Calculated properties

[MACE-MPA-0 (machine-learned potential)] TiSnSe4 in Imma: bulk modulus B = 27 GPa
[DFT-r2SCAN] Si2Ge5C in P-42m: bulk modulus B = 94 GPa
[DFT-PBE] RuCoSi2 in P4/mmm: bulk modulus B = 234 GPa
[PET-OMat-S (machine-learned potential)] CoNiCu in Imm2: bulk modulus B = 180 GPa
[SevenNet-l3i5+D3(BJ) (machine-learned potential)] YInAl2O6 in Imm2: bulk modulus B = 191 GPa
[MACE-MPA-0 (machine-learned potential)] Ag2Ti3TeP6O24 in R3: bulk modulus B = 81 GPa
[PBEsol+U] Ba2ZnTeO6 in Fm-3m: bulk modulus B = 131 GPa; vs observed: Ba2ZnTeO6 (12-layer polytype, R-3m): bulk modulus 108 GPa (powder, synchrotron X-ray diffraction in a diamond anvil cell with neon)
[SevenNet-l3i5 (machine-learned potential)] Hf3CoNiSi3 in Cmc21: bulk modulus B = 179 GPa
[DFT-r2SCAN] ThPTe in P4/nmm: bulk modulus B = 80 GPa
[PET-OMat-S (machine-learned potential)] Ti4AlCN2 in P3m1: bulk modulus B = 183 GPa
[SevenNet-l3i5+D3(BJ) (machine-learned potential)] Mg2Zn6S6SeTe in Cm: bulk modulus B = 65 GPa
[MACE-MPA-0 (machine-learned potential)] InGaAlSb2As in C2: bulk modulus B = 49 GPa